Simulation summary

CuAu-ordered copper indium telluride / hybrid DFT (HSE06) / calculated band gap Eg: 0.83 eV [experiment: CuInTe2 (I-42d): band gap = 1.06 eV]
Y₂RuZn [P4/mmm, #123] / MACE-MPA-0 (machine-learned potential) / elastic modulus C44: 37.67 GPa / Poisson's ratio (Voigt–Reuss–Hill average): 0.297 / speed of sound (longitudinal, polycrystalline): 4.200 km s⁻¹ / vt (polycrystal): 2.255 km s⁻¹ / elastic Debye temperature θD: 270.2 K
Hf₂MoAg [Fm3̄m, #225] / DFT (LDA) (remark: without LO-TO splitting) / highest-frequency Γ mode without LO–TO splitting: 181 cm-1
CaHfCu₄Al₂ [P6̄m2, #187] / rVV10 / mean density of states in a window of roughly ±0.2 eV centred on EF: 0.480 states/eV per atom
In2S2BrI [Pmm2] / PET-OMat-S+D3(BJ) (machine-learned potential) / bulk modulus: 25 GPa
Cd₅Hg₃S₈ [P3m1, #156], (0001)-plane biaxial strain: -1% / PET-MAD-S 1.6+D3(BJ) (machine-learned potential) / lowest zone-center optical phonon frequency (negative if imaginary): 14.10 cm-1
rock salt magnesium selenide, ε = -4.5% along [111], all other strain components zero / hybrid DFT (HSE06) / calculated minimum vertical band gap: 3.525 eV [experiment: unstrained MgSe (zinc blende, F-43m): band gap = 4.05 eV (300 K)]
Nb3Mo4 [R3m] / MACE-MPA-0 (machine-learned potential) / polycrystalline shear modulus in the Voigt-Reuss-Hill approximation: 80.87 GPa / modulus of elasticity (Hill average): 220.5 GPa / elastic modulus C11: 382.0 GPa / elastic modulus C12: 206.6 GPa / elastic modulus C13: 232.7 GPa / elastic modulus C33: 313.2 GPa
Ba₂CdSbO₆ [Fm3̄m, #225] / DFT (r2SCAN) / ΔHf: -2.10 eV per atom
BaZn₂AlSi [Fmm2, #42] / PET-OMat-S (machine-learned potential) / highest zone-center phonon frequency of the computed cell: 294.7 cm-1
La3PS2 [Immm] / DFT (r2SCAN) / ΔHf: -2.30 eV per atom
MgZnTe₂ [P4̄m2, #115], (100)-plane biaxial strain: +1.5% / hybrid DFT (HSE06) / calculated minimum vertical band gap: 2.318 eV
CsRb₂KH₄ [P4/mmm, #123], (001)-plane biaxial strain: -1.5% / N12 (remark: without LO-TO splitting) / highest-frequency Γ mode without LO–TO splitting: 728 cm-1
Na₂RaSnSe₄ [I4̄2m, #121] / DFT (r2SCAN) / V/N: 31.1 Å³ per atom
InAl₂P₃ [I4̄m2, #119], (001)-plane biaxial strain: +2% / hybrid DFT (HSE06) / calculated band gap Eg: 2.29 eV
Mg₂SnSe₄ [I4̄2m, #121], fixed Mg₂GeSe₄ cell / DFT (r2SCAN) / mean NN distance: 2.538 angstrom / ⟨dNN⟩ (Sn site, 4-fold coordination): 2.527 angstrom